| Crystal | Space group | Case | Theory | Remark | Calculated band gap E_g [eV] | experiment |
|---|---|---|---|---|---|---|
| HFeS2 | Cmcm, orthorhombic | at 6 GPa | DFT (PBE) | doubtful | 0.00 | - |
| KAsCO | R3m, rhombohedral | - | SCAN | - | 3.17 | - |
| Ca2TeSe | P4mm, tetragonal | P4mm atomic arrangement with 33% mixed pairs | hybrid DFT (HSE06) | - | 2.30 | - |
| SiO2 | I4/mmm | - | optB88-vdW | - | 5.08 | SiO2 (quartz, P3121): band gap 9.0 eV (approximate) |
| KNa2Cl3 | Immm, orthorhombic | - | PBE0 | - | 7.12 | - |
| titanium orthosilicate | F-43m, cubic | - | DFT (PBE) | - | 4.01 | - |
| HfTiSe2Te2 | P3m1, trigonal | biaxially strained by -1.5% in the (0001) plane | r²SCAN+D3(BJ) | - | 0.00 | - |
| cubic perovskite potassium niobate | - | under uniaxial strain of -1.2% in the [111] direction | HSE03 | - | 2.48 | - |
| PbGe2 | P-3m1 | - | DFT (PBEsol) | - | 0.00 | - |
| ZrTi3Si3Ge | Pm, monoclinic | - | r²SCAN+SOC | - | 0.00 | - |
| CsAlO2 | Fd-3m | - | DFT (PBE) | - | 4.55 | - |
| CsCuO | Cmcm, orthorhombic | - | hybrid DFT (HSE06) | - | 2.33 | - |
| hexagonal delafossite ScCuO2 | - | - | B3LYP | - | 4.08 | ScCuO2 (phase not stated): band gap 3.5 eV |
| 1T-Sc2CCl2 | P-3m1, trigonal | - | DFT-LDA | - | 0.72 | - |
| Ba2TiRuO6 | P4/mmm, tetragonal | biaxially strained by +1% in the (100) plane | hybrid DFT (HSE06) | - | 0.00 | - |
| Ba2ScSbO6 | P4/mmm, tetragonal | - | HSEsol | - | 2.03 | Ba2ScSbO6 (Fm-3m): band gap 4.2 eV (powder, diffuse reflectance) |
| CsSi | I41/acd | +2.25% biaxial strain in the (100) plane | HSE06@PBE | - | 1.63 | - |
| defect chalcopyrite cadmium gallium selenide | - | - | PBE+D3(BJ) | - | 1.46 | band gap 2.43 eV (single crystal, photoelectric measurements) |
| cubic barium zirconate | - | - | DFT (PBE) | - | 3.16 | band gap 5.0 eV (perovskite, powder, optical spectroscopy) |
| Cd2Zn3S5 | R3m | +3.6% biaxial strain in the (0001) plane | DFT (PBEsol) | - | 1.34 | - |
| rocksalt tin selenide | Fm-3m, cubic | biaxially strained by +1.2% in the (110) plane | DFT-LDA | - | 0.00 | unstrained SnSe (Pnma): band gap 0.9 eV (approximate) |
| LiScS2 | R-3m, rhombohedral | - | DFT (r2SCAN) | - | 1.87 | - |
| HAlO2 | Pnnm | - | HSE06@PBE | - | 7.92 | - |
| zincblende SiGe | F-43m, cubic | +2.4% biaxial strain in (110), no Poisson relaxation | DFT-LDA | - | 0.25 | Si0.5Ge0.5 (alloy, amorphous): optical gap 1.45 eV (film, hydrogenated a-Si,Ge:H, about 50 at.% Ge, glow discharge, Tauc plot) |
| K2TaSbO6 | P4/mmm | - | HSE06@PBE | - | 2.40 | - |
| TiHf2VO8 | Pmmm, orthorhombic | lattice parameters set to TiHf2NbO8 values | DFT-LDA | - | 0.00 | - |
| KLiTa2Se6 | R3 | - | DFT (PBE) | - | 0.69 | - |
| ScMg2Se3F | P-6m2, hexagonal | biaxially strained by +3% in the (0001) plane | GW (G₀W₀@PBE) | - | 3.05 | - |
| BaSb2O6 | P-31m | - | PBE0 | - | 5.22 | - |
| rhombohedral bismuth | R-3m, rhombohedral | under uniaxial strain of -1.5% in the [1-100] direction | PW91 | - | 0.00 | unstrained Bi (R-3m): smallest direct gap 0.01 eV (semimetal, gap at L point, approximate) |
| Mg2CdZn2Se5 | Imm2, orthorhombic | - | DFT (PBEsol) | - | 1.36 | - |
| MgZnO2 | P3m1, trigonal | at 6 GPa | HSE06@PBE | - | 3.74 | MgZnO2 (alloy, P63mc): band gap 4.5 eV (film) |